Computed values

Formula & Symmetry & System & experiment & Theory & Volume [Å³/atom] \\
\hline
Ti4WSi5As5 & P4/n & - & - & DFT (r2SCAN) & 16 \\
NaRh3Ga2 & P-3m1 & - & - & DFT (r2SCAN) & 14 \\
Cu7V12O33 & P-1 & - & - & r2SCAN+U & 11 \\
ordered Ba0.25Ca0.75O2 & P2/c & - & - & DFT (r2SCAN) & 14 \\
Li2CaBr4 & C2/m & - & - & DFT (r2SCAN) & 27 \\
Li7CuCl8 & Fm-3m & - & - & DFT (r2SCAN) & 17 \\
Y12Bi3RhSe8 & C2/m & - & - & DFT (r2SCAN) & 26 \\
HfGeS & P4/nmm & - & volume = 17.25 Å³/atom (diffraction) & r2SCAN+rVV10 & 17 \\
AgCuBeSiTe4 & I-4 & - & - & HSE06+D3 & 25 \\
TiV2Ru2 & I4/mmm & - & - & DFT (r2SCAN) & 14 \\
PtCu2Ag5 & P4/mmm & - & - & DFT (r2SCAN) & 16 \\
Sc3MgCo4Si4 & Pm & - & - & DFT (r2SCAN) & 14 \\
ordered Ge0.5Si0.5Se2 & P-42m & - & - & r2SCAN+rVV10 & 25 \\
Sr4Ni3O10 & Cmce & - & - & DFT (r2SCAN) & 12 \\
GdBiV5O14(PO4) & P1 & - & - & DFT (r2SCAN) & 15 \\
Ho3Cu3AlSi2 & Amm2 & - & - & DFT (r2SCAN) & 18 \\
BiZr3N2 & P63/mmc & - & - & DFT (r2SCAN) & 16 \\
MgHf6N3S6 & Cmc21 & no spin & - & DFT (r2SCAN) & 17 \\
LiB4N4 & C2/m & - & - & r2SCAN+rVV10 & 9 \\
Ag3Mg2AsO6 & P63/mcm & - & - & DFT (r2SCAN) & 12 \\
LiMgSbO4 & I-42d & - & - & DFT (r2SCAN) & 11 \\
ordered Cs0.125K0.875 & Fm-3m & - & - & DFT (r2SCAN) & 82 \\
ScMg2 & P-3m1 & - & - & DFT (r2SCAN) & 24 \\
NbMo2O8 & C2/m & - & - & r2SCAN+rVV10 & 15 \\
TaPtGa & F-43m & - & - & DFT (r2SCAN) & 18 \\
Ni2CuAl & I4/mmm & - & - & DFT (r2SCAN) & 11 \\
Sr2AlSi & R3m & - & - & r2SCAN+rVV10 & 33 \\
YAsO3 & Pnma & - & - & hybrid DFT (HSE06) & 14 \\
Sc2Se2S & C2/m & - & - & DFT (r2SCAN) & 23 \\
Ag4MoO5 & I-4 & - & - & r2SCAN+U & 17 \\
Cd4Te2SeS & Pc & - & - & r2SCAN+rVV10 & 30 \\
Ni6IrCu & P-6m2 & - & - & DFT (r2SCAN) & 11 \\